First-principles data

Crystal  Space group  Theory  Remark  Formation energy from the elements [eV per atom]  measured
beta-trisilicon tetranitride  P6₃/m  r²SCAN  -  -1.28  formation enthalpy -828 kJ/mol (powder, 298.15 K, fluorine combustion calorimetry)
potassium lithium lead oxide KLi₃PbO₄  P1̄  LDA  doubtful: it includes the strain energy of another functional's geometry  -1.91  -
osmium nickel boride OsNi₃B₄  Pm  PET-OMat-S (machine-learned potential)  -  -0.19  -
ScZnAlO4  Imma  SevenNet-l3i5 (machine-learned potential)  -  -2.72  -
Pd2Pt4Ge3  Amm2  r²SCAN  doubtful: it includes the strain energy of another functional's geometry  -0.46  -
G-phase V₆Ni₁₆Si₇  -  LDA  doubtful: it includes the strain energy of another functional's geometry  -0.51  -
intermetallic Al₃In  Pm3̄m  PBEsol  -  0.13  -
Sc₂InY₃Al₆N₁₂  P31m  PET-OMAD-S+D3(BJ) (machine-learned potential)  -  -1.33  -
Sc₄Y₂AlGaN₈  Fmmm  PBEsol  -  -1.61  -
aluminum indium gallium oxide Al₂InGaO₆  R3  SevenNet-l3i5+D3(BJ) (machine-learned potential)  -  -2.40  -
Ga₃Al₂AsSb₄  Imm2  PBEsol+D3  -  -0.14  -
lithium silver tantalum telluride LiAgTa₂Te₆  C2/m  r2SCAN+SOC  doubtful: it includes the strain energy of another functional's geometry  -0.38  -
cadmium metastannate (CdSnO₃)  R32  r2SCAN+D3(BJ)  doubtful: it includes the strain energy of another functional's geometry  -1.68  -
platinum palladium silicide PtPdSi₂  P2₁/m  MACE-MPA-0 (machine-learned potential)  -  -0.63  -
zinc cadmium manganese telluride Zn₂CdMn₃Te₆  P312  LDA  not the ground state; doubtful: it includes the strain energy of another functional's geometry  0.13  -
BiSb₃Se₃Te₃  Cm  r²SCAN  doubtful: it includes the strain energy of another functional's geometry  -0.20  -